DFT results

Formula  Symmetry  System  Method  Remark  Magnetic moment per atom [μ_B/atom]  experiment
Ni2NpSi2  I4/mmm, no. 139  biaxially strained by +2.25% in the (110) plane, cell otherwise fixed  mBEEF  -  0.08  -
FeCoRuGe  P3m1  P3m1 order with 33% unlike pairs  PBEsol  -  1.18  FeCoRuGe (F-43m): saturation moment per atom 1.25 μB (5 K, isothermal magnetisation)
InNi5  P-62m  -  r²SCAN  -  0.37  -
AlCu3Co  I4mm, no. 107  -  AM05  -  0.25  -
Pt7Cr  Fm-3m, no. 225  -  LDA  -  0.42  -
FeTiN  P4/nmm, no. 129  ↑↑↓↓ spin order  sX-LDA  -  0.00  -
Cr2BaO5  Pmmn, no. 59  +1.5% uniaxial deformation along [001]  r²SCAN  -  0.00  -
Ga2Ir3Fe  P4/mmm, no. 123  -  LDA  -  0.65  -
manganese(II) selenide  P63/mmc, no. 194  -  HSE06  not the ground state; doubtful: it relaxed to a cell whose proportions differ from the given one's by over 8%  2.50  -
MnSc3Mg2S8  R-3m, no. 166  at a pressure of 3 GPa  rMS-RPBEl  -  0.29  -
GaPd2Mn  Fm-3m, no. 225  -  PBEsol  -  1.03  -
VMoS4  R3m, no. 160  -  LDA  doubtful: the smearing may have much effect on the result  0.00  -
TlFe2Te3  Cmcm, no. 63  90° spin-spiral state  PBEsol  -  0.00  -
Rh6FeIr  P-3m1  -  BEEF-vdW  -  0.55  -
InVSbF6  P3, no. 143  up-up-down magnetic order  r²SCAN0  -  0.11  -
rutile vanadium dioxide  P42/mnm, no. 136  +1.5% shear deformation between [001] and [100]  LDA+SOC  -  0.30  -
CrCa3N3  Cmcm, no. 63  lattice fixed to that of Ca3TiN3  HSE06  -  0.14  -
Ni2MnRhSe8  C2/m, no. 12  at a pressure of 2 GPa  PBEsol  not the ground state  0.22  -
AgCuNi12Ir2  Cmmm, no. 65  -  PBEsol  doubtful: two programs disagree under PBEsol  0.44  -
Pd4Pt3Fe4Mn  Pmmm, no. 47  +1.5% shear deformation between [100] and [010]  HSE06  not the ground state  1.71  -
manganese monoxide  R-3m, no. 166  (0001) plane strained biaxially by -2.4%  PBEsol  -  0.00  -
β-oxygen  R-3m, no. 166  biaxially strained by +2% in the (0001) plane, cell otherwise fixed  TM  -  1.00  -
MnAl3  P42/mnm  -  PBEsol  -  0.25  -
VTaHf5C3  P3m1, no. 156  at a pressure of 4.5 GPa  vdW-DF2  -  0.09  -